Computed values

Compound	Space group	System	expt.	Theory	Remark	Result
PbZrSi2O7	C2	-	-	MACE-MPA-0 (machine-learned potential)	-	formation energy -2.8 eV per atom
B-tantalum pentoxide	C2/c	(100) biaxial strain, ε = +1%	unstrained Ta2O5 (Amm2): band gap = 4.0 eV (powder, diffuse reflectance)	evGW@r²SCAN	-	calculated minimum direct energy gap 5.551 eV
AgAuIn₄Yb₂	Amm2	+1.5% [010] uniaxial strain	-	HSE	doubtful	density of states within about 0.2 eV of the Fermi energy 0.251 states/eV per atom
ClH₂KO	Pmma	-	-	GGA-PBEsol	-	θ_D from elastic constants 246.2 K
HgPbSe₂Te₂Zn₂	P1	-	-	r²SCAN	-	formation energy -0.5 eV per atom
C5H12Cl2N4OZn	P-1	at 6 GPa	-	mTASK	-	effective mass of electrons 2.90 m_e
HfAu4	I4/m	-	-	HSE	without LO-TO splitting	top zone-centre optical mode 139 cm⁻¹
NbSeTe₃W	P3m1	-	-	vdW-DF-cx	-	atomic volume 24 Å^3/atom
Al₂NiRu	P4/mmm	-	-	RPA@PBEsol	doubtful: it includes the strain energy of another functional's geometry	formation energy -0.7 eV per atom
HfNiPb	Pnma	-	-	PET-OMat-S (machine-learned potential)	-	formation energy -0.1 eV per atom
AuLi₂S₂Se₂Ta	Fmm2	-	-	PET-MAD-S 1.6 (machine-learned potential)	-	atomic volume 23 Å^3/atom
Co₂Mn₂Y	I4/mmm	-	-	r²SCAN	not the ground state	total magnetic moment per atom 1.2 μB per atom